DFT results

| compound | space group | case | method | remark | result | experiment |
|---|---|---|---|---|---|---|
| monoclinic HgTlRbS2 | P2/c | - | HSE06 hybrid DFT | - | hole mass (harmonic mean over directions) 1.137 m_e; highest zone-centre vibration of the computed cell 366.2 cm⁻¹ | - |
| RbKTe | P4/nmm | - | r2SCAN meta-GGA | - | volume 44.6 Å³/atom | - |
| tetragonal Mg4CsP2As | P4/mmm | - | r2SCAN meta-GGA | - | lowest optical phonon at the zone centre (negative if imaginary) 40.52 cm⁻¹; mean lattice thermal conductivity at 300 K 3.144 W/(m K); lattice thermal conductivity across the c axis at 300 K 4.260 W/(m K); lattice thermal conductivity along the c axis at 300 K 0.911 W/(m K); mean lattice thermal conductivity at 300 K with a single isotope of each element 3.211 W/(m K) | - |
| rhombohedral Ge2Si3C2 | R3m | - | MACE-MPA-0 (machine-learned potential) | - | volume 15.0 Å³/atom | - |
| tetragonal InCu2Mg3 | P4/mmm | ε_biax = -1.5% in the (001) plane | DFT-LDA | - | density of states within about 0.2 eV of the Fermi level 0.296 states/eV per atom | - |
| tetragonal Cu2Sc2Ba3O5S2 | I4/mmm | -2.25% uniaxial strain parallel to [001] | evGW@r2SCAN | - | computed band gap 3.17 eV | unstrained Cu2Sc2Ba3O5S2 (I4/mmm): band gap 3.27 eV (powder, diffuse reflectance) |
| orthorhombic Ga5N4Sb | Imm2 | - | r2SCAN+SOC | doubtful: it includes the strain energy of another functional's geometry | formation energy -0.29 eV/atom | - |
| CdZn7S5Se3 | P3m1 | - | DFT (PBEsol) | - | formation energy -0.73 eV/atom | - |
| monoclinic V2WS5Te | Cm | - | HSE06+D3(BJ) | - | computed band gap 0.00 eV | - |
| orthorhombic AgY2Ge | Amm2 | - | AM05 | - | lowest optical phonon at the zone centre (negative if imaginary) 84.06 cm⁻¹ | - |
| trigonal W2TiCN2 | P3m1 | - | HSE06 hybrid DFT | - | formation energy -0.59 eV/atom | - |
| tetragonal ThHfBr8 | I-4m2 | at the lattice parameters of HfThCl8 | r2SCAN meta-GGA | - | lowest optical phonon at the zone centre (negative if imaginary) -52.25 cm⁻¹ | - |